{"formula": "VPt₂S₆ (vanadium platinum sulfide)", "sg": "P3̄m1, trigonal", "xc": "r2SCAN+rVV10", "lattice constant a [Å]": 3.484, "lattice constant c [Å]": 15.86}
{"formula": "Ti-Sn compound Ti₃Sn", "sg": "Pm3̄m, cubic", "case": "Lu on the Ti site, 1 of 24 replaced", "xc": "DFT (r2SCAN)", "lattice constant a [Å]": 4.176, "mean distance from the doped site to its 12 nearest neighbours [Å]": 3.025, "change in volume per atom [%]": 1.546}
{"formula": "Sn₇Ge₂Si₅", "sg": "Imm2, orthorhombic", "case": "Al on the Sn site (site 6 of 7), 1 of 14 replaced", "xc": "DFT (r2SCAN)", "lattice constant a [Å]": 4.165, "lattice constant b [Å]": 4.238, "lattice constant c [Å]": 42.95, "mean distance from the doped site to its 4 nearest neighbours [Å]": 2.575, "change in volume per atom [%]": -1.335}
{"formula": "MgIn2Se4", "sg": "P-42m", "xc": "DFT (r2SCAN)", "lattice constant a [Å]": 5.817, "lattice constant c [Å]": 5.940}
{"formula": "YSc₃C₂S₂", "sg": "P3m1, trigonal", "case": "As on the S site (next to 3 Sc and 3 Y), 25% As doping", "xc": "DFT (r2SCAN)", "lattice constant a [Å]": 3.503, "lattice constant c [Å]": 12.46, "mean distance from the doped site to its 6 nearest neighbours [Å]": 2.919, "change in volume per atom [%]": 1.534}
{"formula": "AgCNS", "sg": "C2/c, monoclinic", "xc": "DFT-PBEsol", "lattice constant a [Å]": 9.181, "lattice constant b [Å]": 7.818, "lattice constant c [Å]": 7.799, "experiment": "a = 8.792, b = 7.998, c = 8.207 Å (293 K, X-ray diffraction, on the paper's own axes)"}
{"formula": "BeZnSe₂ (beryllium zinc selenide)", "sg": "Pna2₁, orthorhombic", "xc": "hybrid DFT (HSE06)", "lattice constant a [Å]": 6.594, "lattice constant b [Å]": 7.667, "lattice constant c [Å]": 6.289}
{"formula": "Rh-Ag compound RhAg₈", "sg": "I4/mmm, tetragonal", "xc": "DFT (r2SCAN)", "lattice constant a [Å]": 8.594, "lattice constant c [Å]": 4.098}
{"formula": "GeCu2O4", "sg": "C2/c", "case": "Fe substituting for Cu, 1 in 8", "xc": "DFT (r2SCAN)", "lattice constant a [Å]": 7.966, "lattice constant b [Å]": 7.957, "lattice constant c [Å]": 6.189, "mean distance from the doped site to its 4 nearest neighbours [Å]": 2.000, "change in volume per atom [%]": -1.860}
{"formula": "CaRh₂GaGe (calcium rhodium gallium germanide)", "sg": "I4mm, tetragonal", "case": "Cd on the Ga site, 1 of 5 replaced", "xc": "DFT (r2SCAN)", "lattice constant a [Å]": 4.219, "lattice constant c [Å]": 10.28, "mean distance from the doped site to its 5 nearest neighbours [Å]": 2.647, "change in volume per atom [%]": 1.738}
{"formula": "ordered Sn₁.₅Si₁.₅N₄", "sg": "P6̄, hexagonal", "case": "Bi on the Si site, 1 of 6 replaced", "xc": "DFT (r2SCAN)", "lattice constant a [Å]": 8.385, "lattice constant c [Å]": 3.233, "mean distance from the doped site to its 4 nearest neighbours [Å]": 2.158, "change in volume per atom [%]": 6.127}
{"formula": "V-Mn-Co compound VMn₂Co", "sg": "Fm3̄m, cubic", "xc": "DFT (r2SCAN)", "remark": "doubtful", "lattice constant a [Å]": 5.850, "density [g/cm³]": 7.291, "mean distance to the nearest neighbour [Å]": 2.533, "shortest distance between two atoms [Å]": 2.533}